First-principles data

orthorhombic Cs3AlBi2 (space group Immm) was studied in r2SCAN+rVV10, where its average volume per atom equals 50.9 A^3/atom. Within r2SCAN, rhombohedral La3Mg2N4 (space group R-3m) is found to have an average volume per atom of 16.2 A^3/atom. cubic NaY3Se4 (space group Pm-3m) was studied in r2SCAN, where its average volume per atom equals 24.0 A^3/atom. Within r2SCAN+rVV10, trigonal Ge2TeCl3 (space group P3m1) is found to have an average volume per atom of 26.3 A^3/atom. CoNiSi4 (space group R-3m) was studied in r2SCAN, where its average volume per atom equals 12.7 A^3/atom. Within r2SCAN, rhombohedral Ga2BP3N8 (space group R3) is found to have an average volume per atom of 10.0 A^3/atom. Within r2SCAN+rVV10, hexagonal BaPb2F6 (space group P-62m) is found to have an average volume per atom of 16.1 A^3/atom. Within r2SCAN, tetragonal AgCrOF4 (space group P4/n) is found to have an average volume per atom of 14.7 A^3/atom. Within r2SCAN, LuPd2Ag2 (space group Cmmm) is found to have an average volume per atom of 17.3 A^3/atom. Within SCAN, cubic IrSbTe (space group P213) is found to have an average volume per atom of 21.8 A^3/atom. Within r2SCAN, hexagonal Hf5CuSn3 (space group P63/mcm) is found to have an average volume per atom of 20.3 A^3/atom. orthorhombic Sn2O(PO4)2 (space group Pnma) was studied in r2SCAN, where its average volume per atom equals 14.2 A^3/atom. orthorhombic PbLuCuSe2S (space group Pnma) was studied in HSE06, where its average volume per atom equals 23.3 A^3/atom. Measurements on BaNiO3 (P63/mmc) find a volume of 13.20 Å³/atom (diffraction). Within HSE06, 2H-BaNiO3 (space group P63/mmc) is found to have an average volume per atom of 13.2 A^3/atom. Within r2SCAN, cubic PbRe4O12 (space group Im-3m) is found to have an average volume per atom of 13.0 A^3/atom. trigonal LiCu2Si3P3S3 (space group P31m) was studied in r2SCAN, where its average volume per atom equals 18.0 A^3/atom. Within r2SCAN+rVV10, monoclinic SbAsTe3 (space group C2/m) is found to have an average volume per atom of 31.4 A^3/atom. Experimentally, CdCl2 (R-3m) has a volume of 24.94 Å³/atom (diffraction). Within HSE06+D3, trigonal CdCl2 (space group P-3m1) is found to have an average volume per atom of 24.3 A^3/atom. cubic NiGeS (space group P213) was studied in r2SCAN+rVV10, where its average volume per atom equals 14.7 A^3/atom. Within PBEsol, monoclinic ScZr4NbN6 (space group C2/m) is found to have an average volume per atom of 11.4 A^3/atom. Within r2SCAN, orthorhombic Ta2MoTcNi2B4 (space group Pmm2) is found to have an average volume per atom of 10.5 A^3/atom. Within r2SCAN, tetragonal CsNiCuP2 (space group P4/nmm) is found to have an average volume per atom of 21.6 A^3/atom. tetragonal SiC3 (space group P42/nmc) was studied in r2SCAN, where its average volume per atom equals 14.2 A^3/atom. Within r2SCAN+rVV10, trigonal KCOF3 (space group P-3m1) is found to have an average volume per atom of 15.9 A^3/atom. As measured, BaTiO3 (R3m) has a volume of 12.84 Å³/atom (diffraction). Within r2SCANh, rhombohedral BaTiO3 (space group R3m) is found to have an average volume per atom of 12.9 A^3/atom. Within r2SCAN, rhombohedral Zr2Nb3C4O (space group R-3m) is found to have an average volume per atom of 11.8 A^3/atom. Within r2SCAN, monoclinic ZnIn7Ga2ON9 (space group Cm) is found to have an average volume per atom of 14.3 A^3/atom. rhombohedral PbBiFeTiO6 (space group R3) was studied in r2SCAN+U, where its average volume per atom equals 12.5 A^3/atom. Within r2SCAN, monoclinic CaCuGe3 (space group P2/m) is found to have an average volume per atom of 19.2 A^3/atom. monoclinic LiTi3O4 (space group C2/m) was studied in r2SCAN, where its average volume per atom equals 9.2 A^3/atom. trigonal Mg5Pt5Sb (space group P3m1) was studied in r2SCAN+rVV10, where its average volume per atom equals 16.8 A^3/atom. FeThTe (space group F-43m) was studied in r2SCAN, where its average volume per atom equals 22.8 A^3/atom.